Formula, Space group, System, Theory, Remark, Result, experiment
LiMg2AlO4, #121, -, r2SCAN meta-GGA, -, ρ 2.756 g/cc; ⟨d_NN⟩ 1.854 Å; lattice parameter along the a axis 4.523 Å; c-axis lattice parameter 8.630 Å; mean Mg-site bond distance (CN = 4) 1.963 Å, -
IrWO5, #107, -, HSE06 hybrid DFT, -, calculated E_gap 0.0 eV, -
Ba3Ti2S6, I4/mmm, +0.5% biaxial strain in the (001) plane, r2SCAN meta-GGA, doubtful, strain-induced change in total energy 0.544 meV per atom; mean in-plane normal stress in the tension-positive convention 0.656 GPa, -
Cs2TlVSe4, #121, "-2.25% [110] uniaxial strain, lateral dimensions fixed", HSE06 hybrid DFT, -, lowest optical phonon frequency at Γ (imaginary shown as negative) 30.94 cm^-1, -
ordered GaSb0.75P0.25, #215, -1.5% strain applied along the [111] axis, r2SCAN meta-GGA, -, lattice parameter along the a axis 5.944 Å; ρ 5.340 g/cc; ⟨d_NN⟩ 2.497 Å; minimum first-shell distance around Sb 2.611 Å; longest Sb bond length in the first coordination shell 2.630 Å; average lateral strain 0.289 %, -
ordered Cs0.75Rb0.25CaAs0.5Sb0.5, #107, -, DFT (PBEsol), -, Voigt–Reuss–Hill shear modulus 10.20 GPa; E_Hill 26.17 GPa; maximum zone-centre phonon frequency ω_max of the modelled cell 232.7 cm^-1; mixing enthalpy with respect to P4mm Cs2Ca2AsSb and P4mm Rb2Ca2AsSb 1.355 meV per atom; Poisson's ratio ν_H in the Hill approximation 0.283; longitudinal acoustic velocity (polycrystalline average) 2.995 km s⁻¹, -
Mn2RhB2, Cmmm, +4.5% shear strain between [010] and [001], DFT (PBEsol), -, lowest optical phonon frequency at Γ (imaginary shown as negative) 132.1 cm^-1, -
wolframite-type nickel tungsten oxide, -, -, LDA+U, not the ground state, largest local spin magnetic moment μ_spin 1.774 μ_B, "ordered moment = 2.25 μB (single crystal, for Ni, single-crystal neutron diffraction)"